Compound; Symmetry; System; Method; Remark; Result; measured
In3PAs2; P3m1; +3% biaxial strain in the (0001) plane; HSE; doubtful: the step to a band edge, which was taken from another method's bands, may not hold here; calculated band gap 0.1 eV; unstrained In3PAs2 (alloy, F-43m): band gap 0.7 eV (0 K, transmission edge and photoluminescence)
In2PAs; P-4m2; +2% biaxial strain in the (110) plane, other dimensions held; GGA-PBE; -; lowest optical phonon at the zone centre (negative if imaginary) 56.58 cm⁻¹; -
RbMg2AsSe; I-4m2; -1% biaxial strain in the (001) plane; PBEsol+D3; -; calculated band gap 0.7 eV; -
Ta₂W₃CN₄; No. 187; under biaxial strain of +1% in the (112̄0) plane; PET-OMat-S (machine-learned potential); -; "energy relative to the unstrained cell 4.304 meV/atom; mean in-plane stress, positive in tension 6.404 GPa"; -
Cs₂Ca₂Cl₃Br₃; No. 25; -; GGA-PBEsol; -; calculated smallest direct gap 4.644 eV; -
ordered MoS₀.₂₅Se₁.₇₅; No. 156; under biaxial strain of -0.5% in the (0001) plane; GFN1-xTB (tight binding); doubtful: it relaxed to a cell whose proportions differ from the given one's by over 8%; "hole mass (harmonic mean over directions) 1.449 m_e; energy relative to the unstrained cell 0.484 meV/atom; mean in-plane stress, positive in tension -0.792 GPa"; -
ordered GaTe₀.₅Se₀.₅; -; two-dimensional structure, uniaxial ε = +3% along the shortest lattice translation; r²SCAN; doubtful; electron affinity 4.2 eV; -
Ga₆As; No. 166; -; GGA-PBE; -; "elastic constant C33 74.64 GPa; elastic constant C44 27.99 GPa; Poisson's ratio (Hill average) 0.243; longitudinal speed of sound in a polycrystal 4.039 km/s; transverse speed of sound in a polycrystal 2.352 km/s; elastic Debye temperature 268.8 K"; -